| Crystal | Symmetry | Case | Method | Remark | Result | experiment |
|---|---|---|---|---|---|---|
| In4Al2P3As3 | Cm | - | PET-OMat-S (machine-learned potential) | without LO-TO splitting | ω_max(Γ) 371 cm-1 | - |
| ordered AlP0.5As0.5 | P-4m2 | - | DFT (r2SCAN) | - | lowest zone-center optical phonon frequency (negative if imaginary) 134.0 cm-1 | - |
| Sc2SeTe2 | - | two-dimensional crystal, +1% uniaxial strain in its plane, at right angles to a shortest lattice vector | DFT (r2SCAN) | - | valence band maximum below the vacuum level 5.69 eV | - |
| Na2H2OTe | Pm | -1% uniaxial strain along [010] | HSE06@PBE | - | theoretical lowest direct bandgap 2.464 eV | - |
| In3GaSb4 | P-43m | - | AM05 | - | theoretical band gap 0.00 eV | - |
| B2 AuZn | Pm-3m | +1.5% shear strain between [001] and [110] | PBE+D4 | - | density of states within about 0.2 eV of the Fermi energy 0.235 states/eV per atom; average band velocity magnitude at EF 15.13 10⁵ m/s; strain energy 0.775 meV atom⁻¹; shear stress 1.016 GPa | - |
| Nb2Mo4Co7 | R3m | - | PW91 | - | theoretical band gap 0.00 eV | - |
| magnesium chromite (MgCr2O4) | Fd-3m | - | DFT (PBEsol) | not the ground state | density ρ 4.420 g/cm^3; mean nearest-neighbour (NN) spacing 1.979 Å; cell parameter a 8.330 Å; ⟨d⟩ from the Mg site to its 4 NNs 1.976 Å | density = 4.415 g/cm³ (magnesiochromite, X-ray density), a = 8.333 Å (picrochromite, spinel, 299 K, X-ray diffraction) |
| TiSiO4 | P63mc | - | DFT (r2SCAN) | - | density ρ 1.893 g/cm^3; mean nearest-neighbour (NN) spacing 1.648 Å; cell parameter a 5.582 Å; c-axis lattice parameter 9.098 Å; ⟨d⟩ from the Ti site to its 4 NNs 1.798 Å | - |
| PtNiSi2 | Pmc21 | +2% uniaxial strain along [010] | WC | - | density of states at the Fermi level 0.285 states/eV per atom | - |
| IrCoSi4 | R-3m | - | LAK | - | theoretical band gap 0.00 eV | - |
| MgZn5O6 | Cm | -2.4% uniaxial strain along [100] | PBE+D3 | - | electron band mass 0.20 m_e | - |
| ordered Si0.5Ge0.5 | P3m1 | - | DFT (PBEsol) | - | average volume per atom 21.4 Å^3/atom | - |
| tantalum monophosphide (TaP) | P-6m2 | -2.25% biaxial strain in the (11-20) plane | DFT (PBEsol) | - | density of states within about 0.2 eV of the Fermi energy 0.158 states/eV per atom; average band velocity magnitude at EF 4.230 10⁵ m/s; strain energy 21.06 meV atom⁻¹; ⟨σ∥⟩ (tension positive) -9.229 GPa | - |
| cadmium(II) sulfide (CdS) | P63mc | +1% biaxial strain in the (10-10) plane | GLLB-SC | - | directional harmonic mean hole mass ⟨1/mh*⟩⁻¹ 0.410 m_e | unstrained CdS (wurtzite, zincblende): hole mass = 0.8 m_e (300 K) |
| TaCuS2 | P63mc | - | DFT (PBE) | - | cell parameter a 3.376 Å; c-axis lattice parameter 13.34 Å; density ρ 7.787 g/cm^3; mean nearest-neighbour (NN) spacing 2.314 Å; minimum distance from S to its nearest neighbors 2.211 Å; longest S bond length in the first coordination shell 2.524 Å | - |
| Ti2CGe MAX phase | P63/mmc | +3% uniaxial strain along [0001], other dimensions held | DFT (PBEsol) | - | strain energy 9.280 meV atom⁻¹; stress along the uniaxial loading direction (positive for tension) 8.503 GPa | - |
| GeTe | F-43m | - | optB88-vdW | - | heat of formation 0.15 eV/atom | GeTe (R3m): formation enthalpy = -32.64 kJ/mol, or -0.16912 eV/atom (298 K) |
| ordered Ga0.5Al0.5N | P3m1 | -2.4% biaxial strain in the (0001) plane | PET-OMAD-S (machine-learned potential) | - | strain energy 17.47 meV atom⁻¹; ⟨σ∥⟩ (tension positive) -11.04 GPa | - |
| B4 zinc(II) oxide | - | - | DFT-LDA | - | G_VRH 40.50 GPa; Hill Young's modulus EH 111.9 GPa; c11 214.7 GPa; c12 136.0 GPa; c13 121.7 GPa | shear modulus = 46.3 GPa (wurtzite, single crystal, 298 K, Hill average from single-crystal constants, ultrasonic pulse), Young's modulus = 123.5 GPa (ceramic, pore-free), C11 = 209 GPa (single crystal), C12 = 120 GPa (zincite, single crystal, 298 K), C13 = 106.1 GPa (hexagonal) |
| KLiTe | P4/nmm | -1.5% biaxial strain in the (001) plane | r²SCAN+D3(BJ) | - | electron band mass 0.27 m_e | - |
| 1T-ZrSe2 | P-3m1 | - | PBE+D3(BJ) | - | structural energy difference relative to the P42/nmc form -241.8 meV atom⁻¹ | - |
| W2MoO9 | P4/mmm | - | DFT (PBEsol) | - | cell parameter a 3.803 Å; c-axis lattice parameter 11.41 Å; density ρ 6.117 g/cm^3; mean nearest-neighbour (NN) spacing 1.900 Å | - |
| YScIn2N4 | Pm | - | PET-OMAD-S (machine-learned potential) | - | lowest zone-center optical phonon frequency (negative if imaginary) 86.08 cm-1 | - |
| RhCo | R-3m | - | revPBE | - | average volume per atom 12.9 Å^3/atom | - |
| SnGeSi | Cm | +0.8% biaxial strain in the (001) plane | MACE-MPA-0 (machine-learned potential) | - | average volume per atom 26.0 Å^3/atom | - |
| beta-dimagnesium silicide | - | - | DFT-LDA | - | G_VRH 45.90 GPa; Hill Young's modulus EH 109.5 GPa; c11 122.4 GPa; c12 27.80 GPa; c44 44.98 GPa | shear modulus = 47.6 GPa (single crystal, isotropic average of measured single-crystal elastic constants), Young's modulus = 120 GPa (antifluorite), C11 = 121 GPa (300 K), C12 = 22 GPa, C44 = 46.4 GPa (single crystal, 298 K, adiabatic) |
| SnHfSi2O8 | Imm2 | +1.6% biaxial strain in the (001) plane | HSE06@PBE | - | theoretical band gap 4.75 eV | - |
| YTiGe | P4/nmm | +2.4% biaxial strain in the (001) plane, other dimensions held | DFT-LDA | - | density of states within about 0.2 eV of the Fermi energy 1.096 states/eV per atom | - |
| InGa2Sb3 | I-4m2 | +1.2% biaxial strain in the (100) plane | PET-OMAD-S+D3(BJ) (machine-learned potential) | without LO-TO splitting | ω_max(Γ) 213 cm-1 | - |
| ordered Mg0.5Zn0.5O | P3m1 | -1.5% uniaxial strain along [11-20] | DFT (PBEsol) | - | lowest zone-center optical phonon frequency (negative if imaginary) 127.7 cm-1; average electronic part of the relative permittivity 3.796; n_avg (long-wavelength limit, mean over directions) 1.948 | - |
| rhombohedral BiAlO3 | - | -2.25% biaxial strain in the (0001) plane | DFT (PBEsol) | - | electron band mass 0.36 m_e | - |